Simulation summary

formula, symmetry, case, theory, result, observed
Heusler GaTaCo2, -, transition: Curie, "PBE force theorem, Monte Carlo", Curie temperature T_C from force-theorem exchange parameters 357 K, -
vanadium pentoxide, No. 80, -, r2SCAN meta-GGA, mean atomic volume 23.4 Å³ per atom, V2O5 (Pmmn): volume 12.91 Å³/atom (diffraction)
SnFeF4, No. 79, -, r²SCAN+U, ρ_calc 3.33 g cm⁻³, -
WOs, Cmcm, -, GGA-PBE, ρ_calc 20.09 g cm⁻³; energy above the convex hull of competing phases 218 meV per atom; cohesive energy per atom 8.22 eV atom⁻¹; total DOS at the Fermi energy 0.85 per eV per atom, -